delafossite CuScO2 (R-3m): theory against experiment

### Band gap
| source | value | notes |
|---|---|---|
| TPSSh | 3.11 eV | calculated |
| HSEsol | 3.56 eV | calculated |
| GW (G0W0 from HSE06) | 3.86 eV | calculated |
| GW (G0W0 from r²SCAN) | 3.38 eV | calculated |
| DFT (LDA) | 2.21 eV | calculated |
| vdW-DF3-opt2 | 2.26 eV | calculated |
| PBE0 | 4.35 eV | calculated |
| AM05+U | 0.00 eV | calculated |
| DFT-PBEsol | 2.19 eV | calculated |
| DFT-PBE | 2.24 eV | calculated |
| DFT-r2SCAN | 2.48 eV | calculated |
| GW (G0W0 from PBE) | 3.49 eV | calculated |
| HISS | 4.28 eV | calculated |
| PBE+U | 2.58 eV | calculated |
| experiment | 3.88 eV | optical gap, 3-layer polytype, powder, UV-vis absorption spectra |

### Lattice constant c
| source | value | notes |
|---|---|---|
| DFT-HSE06 | 17.05 Å | calculated |
| DFT-r2SCAN | 17.1 Å | calculated |
| DFT-PBE | 17.2 Å | calculated |
| DFT-PBEsol | 16.98 Å | calculated |
| experiment | 17.099 Å | delafossite |

### Volume
| source | value | notes |
|---|---|---|
| DFT-r2SCAN | 12.71 Å³/atom | calculated |
| PET-OMAD-S (machine-learned potential) | 12.55 Å³/atom | calculated |
| optB88-vdW | 12.95 Å³/atom | calculated |
| DFT-PBEsol | 12.61 Å³/atom | calculated |
| B3LYP | 13.11 Å³/atom | calculated |
| MACE-MPA-0 (machine-learned potential) | 13.11 Å³/atom | calculated |
| PET-OMAD-S+D3(BJ) (machine-learned potential) | 12.27 Å³/atom | calculated |
| N12 | 12.5 Å³/atom | calculated |
| DFT (LDA) | 12.14 Å³/atom | calculated |
| r²SCAN0 | 12.62 Å³/atom | calculated |
| SevenNet-l3i5 (machine-learned potential) | 13.04 Å³/atom | calculated |
| DFT-HSE06 | 12.78 Å³/atom | calculated |
| DFT-PBE | 13.06 Å³/atom | calculated |
| r²SCAN+U | 12.75 Å³/atom | calculated |
| experiment | 12.75 Å³/atom | diffraction |

### Lattice constant a
| source | value | notes |
|---|---|---|
| DFT-r2SCAN | 3.224 Å | calculated |
| DFT-HSE06 | 3.223 Å | calculated |
| DFT-PBE | 3.249 Å | calculated |
| DFT-PBEsol | 3.202 Å | calculated |
| experiment | 3.223 Å | 3-layer polytype, powder X-ray diffraction |